DFT results

tetragonal RuCaBN(100) [P4/nmm], t<sub>film</sub> = 7.1 Å; HSE06 hybrid DFT; computed E<sub>gap</sub>: 0.00 eV
hexagonal TaReSi (tantalum rhenium silicide) [P-62m]; r2SCAN meta-GGA; computed E<sub>gap</sub>: 0.00 eV [experimental value: TaReSi (Ima2): band gap 0 eV (a metal, no gap)]
monoclinic CsC<sub>2</sub>N<sub>5</sub>(001) [C2/c], t<sub>film</sub> = 9.0 Å; HSE12; computed E<sub>gap</sub>: 6.16 eV
cubic YK<sub>2</sub>O<sub>6</sub>I [Fm-3m]; DFT (PBEsol); computed E<sub>gap</sub>: 2.25 eV
cubic silver(I) hexafluoroantimonate [Fm-3m]; HSEsol; computed E<sub>gap</sub>: 3.27 eV
tetragonal Nb-Ir-Rh compound Nb<sub>5</sub>IrRh<sub>4</sub>(101) [P4/mmm], t<sub>film</sub> = 5.6 Å; HSE06 hybrid DFT; computed E<sub>gap</sub>: 0.00 eV
tetragonal Rh-Cu compound RhCu<sub>5</sub>(101) [P4/mmm], t<sub>film</sub> = 10.0 Å; HISS; computed E<sub>gap</sub>: 0.00 eV
rhombohedral VSe<sub>2</sub>H [R3m], two-dimensional (2D) nanosheet, 1-layer-thick film; PBEsol+DMFT; computed E<sub>gap</sub>: 1.27 eV
Ag3Cu [P4/nmm], (100) surface, 5.7 Å film; HSE06 hybrid DFT; computed E<sub>gap</sub>: 0.00 eV
orthorhombic Ni-Yb compound NiYb(010) [Pnma], t<sub>film</sub> = 5.8 Å; HISS+SOC (remark: doubtful: the gap is so narrow that the bands may be crossed or inverted); computed E<sub>gap</sub>: 0.11 eV
SrAlSiH [P3m1], (11-20) surface, 4.2 Å film; evGW0@r2SCAN; computed E<sub>gap</sub>: 2.05 eV [experimental value: bulk SrAlSiH (P3m1): optical gap 0.63 eV (at an unstated temperature, by optical absorption)]
orthorhombic SiP2 [Pnma]; DFT-LDA; computed E<sub>gap</sub>: 1.13 eV [experimental value: optical gap 2.06 eV (5.5 K, A-exciton photoluminescence)]
tetragonal Rb<sub>2</sub>NiBr<sub>5</sub> (rubidium nickel bromide) [I4mm], (100) surface plane, t<sub>film</sub> = 18.6 Å; HISS; computed E<sub>gap</sub>: 1.11 eV
tetragonal Mg-Sc-Ni compound MgSc<sub>5</sub>Ni<sub>4</sub> [P4/mmm]; HISS; computed E<sub>gap</sub>: 0.00 eV
monoclinic CeCoC<sub>2</sub> (cerium cobalt carbide) [Cc]; HSE06 hybrid DFT; computed E<sub>gap</sub>: 0.00 eV
tetragonal Ta-Cr-Ru compound Ta<sub>6</sub>CrRu(100) [I4/mmm], t<sub>film</sub> = 8.9 Å; HSE06 hybrid DFT; computed E<sub>gap</sub>: 0.00 eV
KIrTeSe [C2/m]; r2SCAN meta-GGA; computed E<sub>gap</sub>: 1.13 eV
trigonal NaLiCuF<sub>6</sub> (sodium lithium copper fluoride) [P312], (11-20) surface plane, t<sub>film</sub> = 7.5 Å; DFT (PBEsol) (remark: doubtful: this method may have relaxed the cell to another structure than the given one); computed E<sub>gap</sub>: 0.00 eV
FeCuCa<sub>2</sub>O<sub>3</sub>S, thin (100)-oriented layer, roughly 8 Å in thickness, outermost Fe sites occupied by Al; HSE06 hybrid DFT (remark: doubtful); computed E<sub>gap</sub>: 1.21 eV
tetragonal MnCu<sub>2</sub>SiS<sub>4</sub>(100) [I-42m], t<sub>film</sub> = 10.6 Å; r2SCAN meta-GGA; computed E<sub>gap</sub>: 0.67 eV
RbVBr3, (10-10) film, about 13 Å thick; BEEF-vdW; computed E<sub>gap</sub>: 0.73 eV
ScAlGe, (100) film, about 8 Å thick (on the ordered crystal's own axes), with In for the outermost Al; SCAN+rVV10; computed E<sub>gap</sub>: 0.00 eV
orthorhombic Y<sub>3</sub>C (yttrium carbide) [Immm]; HSEsol; computed E<sub>gap</sub>: 0.00 eV
triclinic NbTaTl<sub>2</sub>O<sub>2</sub>Br<sub>8</sub> [P1]; HSE06 hybrid DFT; computed E<sub>gap</sub>: 1.85 eV
monoclinic Sc<sub>4</sub>STe<sub>5</sub> [C2/m]; HSE06 hybrid DFT; computed E<sub>gap</sub>: 0.00 eV
Ag2In [Pnma], (010) surface, 8.4 Å film; rev-vdW-DF2; computed E<sub>gap</sub>: 0.00 eV
trigonal Cs<sub>2</sub>NaMnH<sub>6</sub> (cesium sodium manganese hydride) [P-3m1]; HSE06 hybrid DFT (remark: doubtful: the k-points may have missed a band edge, or a crossing of bands); computed E<sub>gap</sub>: 2.54 eV
In2PSb [Cm], (010) surface, 4.4 Å film; HISS+SOC; computed E<sub>gap</sub>: 2.22 eV
rhombohedral La<sub>2</sub>CoRhO<sub>6</sub> (lanthanum cobalt rhodium oxide) [R-3], (11-20) surface plane, t<sub>film</sub> = 5.6 Å; HISS; computed E<sub>gap</sub>: 2.42 eV
tetragonal Sc-Ir-Cu compound Sc<sub>3</sub>Ir<sub>2</sub>Cu(110) [P4/mmm], t<sub>film</sub> = 4.4 Å; HSE03+SOC; computed E<sub>gap</sub>: 0.00 eV
PtNi3Si4 [P21/m], (010) surface, 8.5 Å film; r2SCAN+rVV10; computed E<sub>gap</sub>: 0.00 eV
WMoAl2 [P4mm], (110) surface, 9.1 Å film; DFT (PBEsol); computed E<sub>gap</sub>: 0.00 eV